GFN1-xTB (tight binding) predicts that rhombohedral ordered AlP<sub>0.5</sub>As<sub>0.5</sub> (R3m) (uniaxial [0001] strain of -3%) has a volume of 21.1 Å3/atom.
PBEsol gives cubic SrHfO<sub>3</sub> (Pm-3m) a volume of 13.8 Å3/atom.
MACE-MPA-0 (machine-learned potential) gives rhombohedral NiCo<sub>3</sub>Si<sub>4</sub> (R3) a volume of 10.8 Å3/atom.
r2SCAN predicts that monoclinic ZrSi<sub>2</sub>N<sub>4</sub> (Pm) (uniaxial [100] strain of +2%) has a volume of 12.3 Å3/atom.
r2SCAN predicts that monoclinic HfGe<sub>2</sub>TiO<sub>8</sub> (C2/m) (+1% (010) biaxial strain) has a volume of 10.5 Å3/atom.
r2SCAN predicts that tetragonal Ba<sub>2</sub>TaRuO<sub>6</sub> (P4/mmm) (uniaxial [100] strain of -3%) has a volume of 13.3 Å3/atom.
rVV10 predicts that B1 InN has a volume of 13.4 Å3/atom. Experimentally, InN (P63mc) has a volume of 15.39 Å³/atom (diffraction).
PBEsol gives cubic ordered Nb<sub>3</sub>Ga<sub>0.5</sub>Al<sub>0.5</sub> (Pm-3) a volume of 16.8 Å3/atom.
SevenNet-l3i5 (machine-learned potential) predicts that WMoC (I-4m2) (-0.8% uniaxial strain along [110]) has a volume of 12.6 Å3/atom.
PBE predicts that TaSiC2 (P63mc) (at 6 GPa) has a volume of 12.1 Å3/atom.
MACE-MPA-0 (machine-learned potential) predicts that rock-salt BaS (Fm-3m) has a volume of 33.8 Å3/atom. In the lab, BaS (Fm-3m) shows a volume of 32.58 Å³/atom (diffraction).
PET-OMAD-S (machine-learned potential) gives rhombohedral Ag<sub>3</sub>CuCl<sub>4</sub> (R-3m) a volume of 18.9 Å3/atom.